[r²SCAN] ThIr2Ge2 in I4/mmm: V/N = 18.2 Å³/atom
[r²SCAN] gamma′-TiCo3: V/N = 11.5 Å³/atom [lab value: volume 11.38 Å³/atom (diffraction)]
[r²SCAN] CoNbTe2 in #53: V/N = 23.8 Å³/atom [lab value: CoNbTe2 (Cmce): volume 22.05 Å³/atom (diffraction)]
[r²SCAN] KNa2CuC4 in R-3m: V/N = 20.2 Å³/atom
[r2SCAN+U] MnFeO2 in #115: V/N = 12.6 Å³/atom
[PBE] KClF2 in R-3m: V/N = 24.4 Å³/atom
[r²SCAN] thallium tetracyanoborate in #88: V/N = 17.8 Å³/atom
[r2SCAN+rVV10] RaNi2Sb2 in C2/m: V/N = 24.0 Å³/atom